Formula	Symmetry	System	Method	Result	lab value
ZrSiC2 (10-10)	P6_3mc	8.5 Å thick film	PET-MAD-S 1.6 (machine-learned potential)	γ_surf 1.25 J/m^2	-
KAlGeO4	P31c	-	HSE06@PBE	calculated largest spacing between adjacent energy levels near the Fermi level 5.644 eV; calculated ε(lowest unoccupied) − ε(highest occupied) 5.644 eV	-
HfN (10-10)	P6_3/mmc	5.5 Å thick film	DFT (PBE)	E_vac − EF 3.83 eV	HfN (Fm-3m): work function = 3.7 eV
MgBeO2 (11-20)	P3m1	4.5 Å thick film	DFT-LDA	EA 2.54 eV	-
cuprite (Cu2O)	-	(111)-oriented surface, 4.9 Å thick film	HSE06 hybrid DFT	calculated smallest direct gap 2.076 eV	bulk Cu2O (Pn-3m): band gap = 2.2 eV (direct)
LaTe3	-	neutral tellurium vacancy defect (VTe) (6-fold site) in a sheet, 32-atom simulation cell	DFT (PBE)	E_vac − EF 5.06 eV	-
WZ InP	-	-	HSE06@PBE	calculated energy band gap 1.57 eV	InP (P63mc): band gap = 1.42 eV (nanostructure, 300 K, photoluminescence)
t-ZrO2 (100)	-	9.0 Å thick film	HSE06@PBE	ionization potential (IP) 6.27 eV	-
MoReS4	-	sheet, under +1.6% of biaxial strain in its plane	DFT (PBE)	electronic density of states near the Fermi level (within about 0.4 eV) 0.456 states/eV per atom	-
MgO	Fm-3m	-	HSE06@PBE	calculated energy band gap 6.63 eV	band gap = 7.8 eV (rock-salt, approximate)
Cu6In3Sc2GaO12	P-31m	-	DFT (PBE)	calculated energy band gap 0.74 eV	-
rock-salt ZrC	Fm-3m	-	DFT (PBE)	density ρ 6.561 g/cm3; mean NN distance 2.355 Å; average bond length from C to its 6 closest atoms 2.355 Å	density = 6.7 g/cm³ (theoretical density)
Si2GeC	P-4m2	-	SCAN	electronic density of states near the Fermi level (within about 0.4 eV) 0.129 states/eV per atom	-
TiWRh2 (110)	P4/mmm	9.8 Å thick film	r2SCAN meta-GGA	electronic density of states near the Fermi level (within about 0.2 eV) 0.979 states/eV per atom	-
Ga4TeSe3	P3m1	aluminum incorporated on the gallium sublattice (AlGa) (site 2 of 4), substituted fraction x = 1/16	PBE+D3(BJ)	substitution energy 0.02 eV	-
MoCoSi	Pnma	-	revPBE	electronic density of states near the Fermi level (within about 0.4 eV) 0.838 states/eV per atom	-